Computed values

PBE predicts that ScPtSn [P-62c] has a mass density of 10.02 g/cm^3, a signed distance to the hull of all other phases (positive above) of -95 meV atom⁻¹, a cohesive energy of 5.27 eV atom⁻¹ and a total density of states (TDOS) at E_F of 0.45 per eV per atom.

HSE06 gives Sr2CaMgSn2 [P2_1/m] a calculated band-gap energy of 0.13 eV.

r2SCAN+rVV10 predicts that Rb2Pb2S3 [C2/c] has a volume of 31.9 Å³ per atom.

HSE06 gives Cs2AcBr5 [P21/m] a calculated band-gap energy of 5.49 eV.

PBE predicts that alpha-SrHfSe3 has a mass density of 6.37 g/cm^3, a signed distance to the hull of all other phases (positive above) of 31 meV atom⁻¹ and a cohesive energy of 4.78 eV atom⁻¹.

r2SCAN+rVV10 gives Hf4TaNb3O18 [P1] a formation energy of -3.39 eV atom⁻¹.

HSE06 predicts that Cs2PbO2F2 [I4/mmm] has a calculated band-gap energy of 0.00 eV.

r2SCAN+U gives Na2CrMoO4 [P2/m] a mass density of 4.89 g/cm^3 and a signed distance to the hull of all other phases (positive above) of 12 meV atom⁻¹.

r2SCAN+rVV10 predicts that Nb2V2O7F5 [P1] has a volume of 13.2 Å³ per atom.

r2SCAN gives Sr2AsF [R-3m] a net spin moment of 0.00 μB per atom.

r2SCAN predicts that Li4WO5 [I4] has a mass density of 5.48 g/cm^3, a signed distance to the hull of all other phases (positive above) of 30 meV atom⁻¹ and a cohesive energy of 5.21 eV atom⁻¹.

PBE gives NiAs-type VP [P6_3/mmc] a volume of 13.3 Å³ per atom. Measurements on VP (P63/mmc) find a volume of 13.62 Å³/atom (diffraction).